Computed values

Formula	Space group	Case	Functional	Result	expt.
AuPSr<sub>2</sub>	Fm-3m	-	PBEsol+D3(BJ)	atomic volume 24.3 Å3/atom	-
Cs<sub>2</sub>MgS<sub>4</sub>Si	I-42m	-	rMGGAC	electron effective mass m* 0.39 m_0	-
Cd<sub>3</sub>SeTe<sub>4</sub>Zn<sub>2</sub>	R3m	-	Stillinger-Weber (force field)	incompressibility 49 GPa	-
tetragonal bismuthyl bromide	P4/nmm	-	DFT (PBEsol)	atomic volume 21.1 Å3/atom	volume = 20.64 Å³/atom (diffraction)
Si<sub>3</sub>SrZn<sub>4</sub>	P4/mmm	constrained to the CaZn<sub>4</sub>Si<sub>3</sub> lattice	AM05	electronic density of states near the Fermi level (within about 0.2 eV) 0.208 states/eV per atom	-
BiCs<sub>2</sub>PSr<sub>2</sub>	P4mm	+1.5% (100) biaxial strain	DFT (PBEsol)	lowest q = 0 optical phonon frequency ν<sub>opt</sub> (minus sign if imaginary) 21.39 cm^-1	-
NbPRu	F-43m	-	PET-OMat-S+D3(BJ) (machine-learned potential)	formation enthalpy -0.52 eV atom⁻¹	-
AgI3	R-3m	-	DFT-LDA	atomic volume 35.9 Å3/atom	-